Simulation summary

Ti2CN in R-3m, (11-20) surface, 6.0 Å thin film
functional: GGA-PBEsol
surface formation energy: 3.48 J/m2

NbW3Se3S5 in Pm
functional: PET-OMAD-S (machine-learned potential)
remark: doubtful: it includes the strain energy of another functional's geometry
heat of formation: -0.69 eV per atom

ScIn2GaAl2N6 in Cm
functional: GGA-PBEsol
average volume per atom: 12.8 Å³ per atom

ZnCdHg2S3Se in Pmm2
functional: GGA-PBE
remark: doubtful: the gap is so narrow that the bands may be crossed or inverted
computed bandgap energy: 0.12 eV

Mg3ZnSi4N8 in R-3m
functional: GGA-PBE
enthalpy of mixing ΔH_mix from the R-3m end members ZnSiN2 and MgSiN2: -4.260 meV per atom

NiAg3Cu4 in Cm
functional: r2SCAN+rVV10
remark: doubtful
spin polarization near EF: -26.88 %
maximum atom-resolved spin moment: 0.503 μ_B

Li4Cd2SiGeO8 in Pm, neutral cadmium vacancy defect (site 1 of 2), 32 atoms per supercell, pure elements as reference
functional: GGA-PBE
remark: doubtful: it includes the strain energy of another functional's geometry
ΔEf: 5.01 eV

Sc3AlIn2N6 in Cm
functional: GGA-PBEsol
ρ: 5.841 g/cm³
average nearest-neighbor distance: 2.159 Å
a-axis lattice constant: 13.84 Å
cell length b: 3.171 Å
unit-cell edge length c: 6.328 Å
interaxial angle β in the conventional cell: 103.2 °

CoCu in P2/m, (001) surface, 6.1 Å thin film
functional: GGA-PBEsol
DOS near EF (about ±0.2 eV): 1.022 states/eV per atom
spin polarization near EF: -67.90 %
maximum atom-resolved spin moment: 1.722 μ_B

CsCl-type LiHg in Pm-3m, (110) surface, 9.2 Å film
functional: r²SCAN
surface formation energy: 0.57 J/m2

YB12 in Fm-3m, (001) surface, 3.7 Å film
functional: GGA-PBEsol
vacuum work function: 5.88 eV
experimental value: YB12 (Fm-3m): work function 4.59 eV (298 K)

NbCo2Al in P4/mmm, (110) surface, 4.0 Å thin film
functional: GGA-PBE
surface formation energy: 2.08 J/m2

LuScSi2O7 in C2, neutral oxygen vacancy defect (site 3 of 4), 33 atoms per supercell, pure elements as reference
functional: GGA-PBEsol
ΔEf: 5.50 eV

δ-AuSn in P63/mmc, (10-10) surface, 7.5 Å film
functional: GGA-PBE
DOS near EF (about ±0.2 eV): 0.572 states/eV per atom

Ga2AlSb3 in P3m1, (11-20) surface, 8.8 Å film
functional: GGA-PBE
EA: 3.95 eV

vacancy-ordered double perovskite Rb2SnCl6
functional: r2SCAN+rVV10
computed largest eigenvalue gap in the neighborhood of the Fermi level: 3.004 eV
computed occupied-unoccupied gap: 3.004 eV
experimental value: optical gap 4.42 eV (powder, diffuse reflectance)

HfZrSiGeO8 in I-4m2
functional: MACE-MPA-0 (machine-learned potential)
K0: 201 GPa

NbC in P63/mmc, (11-20) surface, 4.7 Å thin film
functional: GGA-PBE
DOS near EF (about ±0.2 eV): 0.499 states/eV per atom

ZrTiGe2Si2 in C2, (100) surface, 10.9 Å film
functional: GGA-PBEsol
DOS near EF (about ±0.2 eV): 0.494 states/eV per atom

Ag3Cu3AlSn in Pm, copper-site palladium (site 1 of 3), 1-in-12 replacement
functional: GGA-PBEsol
DOS near EF (about ±0.4 eV): 0.290 states/eV per atom

W3MoSe7Te in Cm, tungsten-site tantalum (site 1 of 3), 1-in-6 replacement
functional: r2SCAN+rVV10+SOC
remark: doubtful: it includes the strain energy of another functional's geometry
ΔE_sub: -0.80 eV

ZrTiCoSi2 in I-4m2
functional: GGA-PBEsol
DOS near EF (about ±0.4 eV): 0.859 states/eV per atom
spin polarization near EF: 19.81 %
maximum atom-resolved spin moment: 0.604 μ_B

Al5PSb2As2 in Cm
functional: PET-OMat-S (machine-learned potential)
polycrystalline shear modulus in the Voigt-Reuss-Hill approximation: 35.67 GPa
polycrystalline Young's modulus (Hill): 89.57 GPa
highest Gamma-point phonon wavenumber of the calculated cell: 401.2 cm⁻¹
enthalpy of mixing ΔH_mix from the Imm2 end members Al5PAs4 and Al5PSb4: 16.60 meV per atom
Poisson's ratio (Hill): 0.256
estimated Vickers hardness (empirical correlation): 5.386 GPa

Cu3TaSe3S in R3m
functional: GGA-PBEsol
heat of formation: -0.52 eV per atom